Simulation summary

When MgZn3Te4 in P-43m is calculated with PBE+D3, the electron band mass is 0.11 m_0. When Al2Sc3N5 in Immm is calculated with PET-OMat-S+D3(BJ) (machine-learned potential), the ΔHf is -1.77 eV/atom. When the (001) surface of Ag2Cd in Immm (9.0 Å film) is calculated with PBE, the density of states within about 0.2 eV of the Fermi energy is 0.280 states/eV per atom. When a PdNi2(100) slab in Immm (5.3 Å thin film) is calculated with MEAM (force field), the E_surf is 1.82 J m-2. When S substituting for C (site 2 of 2) in Ta3Nb3C2N in P3 (16.7% S) is calculated with PBEsol, the density of states within about 0.4 eV of the Fermi energy is 0.357 states/eV per atom. When a neutral nitrogen monovacancy (site 4 of 4) in WMo7N8 in Pmm2 (32-atom cell, μi = μi(pure element)) is calculated with PET-MAD-S 1.6 (machine-learned potential), the ΔEf is 1.47 eV. When a neutral gallium-on-aluminum antisite (site 2 of 2) in InGaAl2O6 in R3 (40-atom cell, μi = μi(pure element)) is calculated with PBE, the ΔEf is 3.02 eV. We ran LDA on a Ga2AlAs3(11-20) slab in P3m1 (8.0 Å thin film) and found that its electron affinity (EA) is 4.16 eV. When SiO2 (amorphous) is measured, the mean surface energy is 0.27 J/m² (surface enthalpy). When a cristobalite silicon dioxide(001) slab in P4_12_12 (5.3 Å thin film) is calculated with TPSS (remark: doubtful: it includes the strain energy of another functional's geometry), the E_surf is 2.06 J m-2. We ran PBEsol on an orthorhombic SrCuO2(001) slab (3.9 Å thin film) and found that its valence band maximum below the vacuum level is 4.23 eV. We ran PBE on a Ta2AsP(010) slab in Imm2 (3.4 Å thin film) and found that its valence band maximum below the vacuum level is 4.81 eV. We ran PBEsol on the (010) surface of TiTaAl6 in C2/m (9.5 Å film) and found that its mean nearest-neighbour (NN) spacing is 2.690 Å, its distance between the top and bottom atomic planes of the slab is 7.758 Å and its separation of the closest pair of atoms is 2.648 Å. In experiments on Al3Co (phase not stated), the formation enthalpy is -36.4 kcal/mol (298 K). When Al3Co in Pm-3m is calculated with PBEsol, the ΔHf is -0.21 eV/atom. We ran HSE06@PBE on the (010) surface of In3AlP4 in Cm (10.3 Å film) and found that its electron affinity (EA) is 3.94 eV. Experimentally, Cu (Fm-3m) has a volume of 11.81 Å³/atom (diffraction). We ran PBE on face-centered cubic copper and found that its average volume per atom is 12.0 Å³/atom. When a sheet of HfTiS2Se2 in Pm (1 layer) is calculated with PBE+D3(BJ), the mean nearest-neighbour (NN) spacing is 2.494 Å, the separation of the outermost nuclei along the surface normal is 3.199 Å, the a-axis lattice constant is 3.556 Å and the b-axis lattice constant is 6.157 Å. We ran PW91 on an Ag2CuAl2(001) slab in Immm (6.8 Å thin film) (remark: doubtful: it includes the strain energy of another functional's geometry) and found that its E_surf is 1.14 J m-2. When the (0001) surface of β-Ge3N4 in P63/m (4.6 Å film) is calculated with LDA (remark: doubtful: it includes the strain energy of another functional's geometry), the E_surf is 2.46 J m-2. In experiments on MnO (Fm-3m), the band gap is 4.1 eV (powder, O K-edge x-ray emission and absorption). When manganese monoxide in R-3m is calculated with r2SCAN, the theoretical widest DOS gap near the Fermi level EF is 1.708 eV and the theoretical occupied-unoccupied gap is 1.708 eV. Experiment gives TiN (Fm-3m) a work function of 3.75 eV. We ran PBE on a rock-salt titanium mononitride(110) slab (4.5 Å thin film) and found that its work function φ is 3.22 eV. Measurements on Bi (rhombohedral, R-3m) find a work function of 4.4 eV (photoelectric). We ran PBEsol on the (0001) surface of rhombohedral Bi in R-3m (15.5 Å film) (remark: doubtful) and found that its work function φ is 4.14 eV. We ran PBEsol on an AgCuAl(010) slab in Imm2 (6.3 Å thin film) and found that its mean nearest-neighbour (NN) spacing is 2.549 Å, its distance between the top and bottom atomic planes of the slab is 4.737 Å and its separation of the closest pair of atoms is 2.452 Å. As measured, the (111) surface of Mo (Im-3m) has a work function of 4.36 eV (bcc, single crystal, (111) face). We ran PBE on a molybdenum(111) slab in Im-3m (5.4 Å thin film) and found that its work function φ is 3.98 eV. When a HfZrSe4(11-20) slab in R-3m (5.0 Å thin film) is calculated with r2SCAN (remark: doubtful), the density of states within about 0.2 eV of the Fermi energy is 0.119 states/eV per atom.